Calculated properties

formula & symmetry & system & theory & remark & result & lab value \\
\hline
Al$_{2}$MnTe$_{4}$ & Fmm2, #42 & Ag-on-Mn substitution, 1 in 4 & DFT-LDA & doubtful: the moment doesn't fit the electron count, so bands are partly filled on this k-mesh & theoretical largest eigenvalue gap in the neighborhood of the Fermi level 0.323 eV; theoretical ε(lowest unoccupied) − ε(highest occupied) 0.000 eV & - \\
BaSr2MgGe2O8 & P-3m1 & - & r2SCANh & - & theoretical largest eigenvalue gap in the neighborhood of the Fermi level 5.321 eV; theoretical ε(lowest unoccupied) − ε(highest occupied) 5.321 eV & - \\
MoWS$_{4}$ & P$\bar{3}$m1, #164 & - & PBE+D3(BJ) & - & theoretical largest eigenvalue gap in the neighborhood of the Fermi level 0.792 eV; theoretical ε(lowest unoccupied) − ε(highest occupied) 0.792 eV & MoWS4 (alloy, P63/mmc): band gap 1.4 eV (photoluminescence at ambient conditions) \\
willemite-II Si$_{3}$N$_{4}$ & - & neutral N vacancy defect, 28-atom cell & HSE & - & theoretical largest eigenvalue gap in the neighborhood of the Fermi level 2.387 eV; theoretical ε(lowest unoccupied) − ε(highest occupied) 0.000 eV; net spin magnetization integrated over the cell 1 μB; largest on-site spin moment 0.098 μB & undoped Si3N4 (amorphous): band gap 5.0 eV (approximate value) \\
quartz-type BeF$_{2}$ & P3$_{1}$21, #152 & Ga-on-Be substitution, 1 in 9 & r2SCAN0 & - & theoretical largest eigenvalue gap in the neighborhood of the Fermi level 4.740 eV; theoretical ε(lowest unoccupied) − ε(highest occupied) 3.659 eV; net spin magnetization integrated over the cell 1 μB; largest on-site spin moment 0.468 μB & - \\
ZrHfGe$_{2}$O$_{8}$ & I$\bar{4}$, #82 & neutral Zr antisite on the Ge site (site 1 of 2), 24-atom cell & HSE06@PBE & - & theoretical largest eigenvalue gap in the neighborhood of the Fermi level 6.001 eV; theoretical ε(lowest unoccupied) − ε(highest occupied) 6.001 eV & - \\
Zn$_{2}$GeSiN$_{4}$ & Pc, #7 & neutral interstitial Si, 32-atom cell & HSE06@PBE & doubtful & theoretical largest eigenvalue gap in the neighborhood of the Fermi level 1.623 eV & - \\
AlGa$_{2}$P$_{2}$As & P3m1, #156 & Mg-on-Al substitution, 1 in 4 & HSE & - & theoretical largest eigenvalue gap in the neighborhood of the Fermi level 1.810 eV; theoretical ε(lowest unoccupied) − ε(highest occupied) 0.000 eV & - \\
SiGe & P$\bar{1}$, #2 & B-on-Si substitution (next to 1 Ge and 3 Si), 1 in 16 & GGA-PBE & - & theoretical largest eigenvalue gap in the neighborhood of the Fermi level 0.396 eV; theoretical ε(lowest unoccupied) − ε(highest occupied) 0.000 eV & Si0.5Ge0.5 (alloy, amorphous): optical gap 1.43 eV (film, hydrogenated a-Si,Ge:H, about 50 at.% Ge, magnetron sputtered, Tauc plot) \\
Ge2Si3 & Cm & B substituting for Si (next to 1 Ge and 3 Si), 1 in 18 & GGA-PBEsol & - & theoretical largest eigenvalue gap in the neighborhood of the Fermi level 0.231 eV; theoretical ε(lowest unoccupied) − ε(highest occupied) 0.000 eV & - \\
WMoS3Se & R3m & - & GGA-PBEsol & - & theoretical largest eigenvalue gap in the neighborhood of the Fermi level 0.674 eV; theoretical ε(lowest unoccupied) − ε(highest occupied) 0.674 eV & - \\
AlScO$_{3}$ & R32, #155 & Ge-on-Al substitution, 1 in 8 & DFT-LDA & - & theoretical largest eigenvalue gap in the neighborhood of the Fermi level 2.587 eV; theoretical ε(lowest unoccupied) − ε(highest occupied) 0.076 eV & - \\
PbGeO$_{4}$ & Pmn2$_{1}$, #31 & - & DFT-LDA & - & theoretical largest eigenvalue gap in the neighborhood of the Fermi level 0.237 eV; theoretical ε(lowest unoccupied) − ε(highest occupied) 0.237 eV & - \\
PI3 & R-3 & neutral I vacancy, 32-atom cell & HSE06@PBE & - & theoretical largest eigenvalue gap in the neighborhood of the Fermi level 1.614 eV; theoretical ε(lowest unoccupied) − ε(highest occupied) 1.614 eV; net spin magnetization integrated over the cell 1 μB; largest on-site spin moment 0.285 μB & - \\
Zn$_{2}$MgO$_{3}$ & P1, #1 & neutral O vacancy defect (site 2 of 6), 24-atom cell & GGA-PBE & - & theoretical largest eigenvalue gap in the neighborhood of the Fermi level 1.345 eV; theoretical ε(lowest unoccupied) − ε(highest occupied) 1.345 eV & Zn2MgO3 (alloy, P63mc): band gap 3.99 eV (film, optical transmission) \\
Al$_{5}$GaAs$_{6}$ & Pmm2, #25 & C-on-As substitution (site 1 of 4), 1 in 12 & DFT-LDA & - & theoretical largest eigenvalue gap in the neighborhood of the Fermi level 1.015 eV; theoretical ε(lowest unoccupied) − ε(highest occupied) 0.000 eV & - \\
Sn$_{2}$HfGeO$_{8}$ & Cmm2, #35 & neutral Hf antisite on the Sn site (site 2 of 2), 24-atom cell & DFT-LDA & - & theoretical largest eigenvalue gap in the neighborhood of the Fermi level 2.301 eV; theoretical ε(lowest unoccupied) − ε(highest occupied) 2.301 eV & - \\
Sn$_{3}$S$_{5}$Se & - & I-on-S substitution (site 1 of 2) in a sheet, 20% I & GGA-PBEsol & - & theoretical largest eigenvalue gap in the neighborhood of the Fermi level 1.209 eV; theoretical ε(lowest unoccupied) − ε(highest occupied) 0.000 eV & - \\
InGa2AlO6 & R3 & - & HSE06@PBE & - & theoretical largest eigenvalue gap in the neighborhood of the Fermi level 4.322 eV; theoretical ε(lowest unoccupied) − ε(highest occupied) 4.322 eV & - \\
GeSi3O8 & C2 & Sb substituting for Si (site 1 of 2), 1 in 12 & HSE & - & theoretical largest eigenvalue gap in the neighborhood of the Fermi level 2.349 eV; theoretical ε(lowest unoccupied) − ε(highest occupied) 2.129 eV; net spin magnetization integrated over the cell 1 μB; largest on-site spin moment 0.203 μB & - \\
SnSc$_{4}$O$_{8}$ & C2/m, #12 & neutral O vacancy defect (next to 1 Sc and 2 Sn), 26-atom cell & HSE & - & theoretical largest eigenvalue gap in the neighborhood of the Fermi level 2.615 eV; theoretical ε(lowest unoccupied) − ε(highest occupied) 2.615 eV & - \\
AlGaSb$_{2}$ & P$\bar{4}$m2, #115 & - & GGA-PBEsol & - & theoretical largest eigenvalue gap in the neighborhood of the Fermi level 0.595 eV; theoretical ε(lowest unoccupied) − ε(highest occupied) 0.595 eV & - \\
GaB$_{2}$AsSb$_{2}$ & Cm, #8 & neutral B antisite on the Ga site, 30-atom cell & HSE06@PBE & - & theoretical largest eigenvalue gap in the neighborhood of the Fermi level 1.099 eV; theoretical ε(lowest unoccupied) − ε(highest occupied) 1.099 eV & - \\
HfSiC$_{2}$ & P3m1, #156 & - & HSE & - & theoretical largest eigenvalue gap in the neighborhood of the Fermi level 1.829 eV; theoretical ε(lowest unoccupied) − ε(highest occupied) 1.829 eV & - \\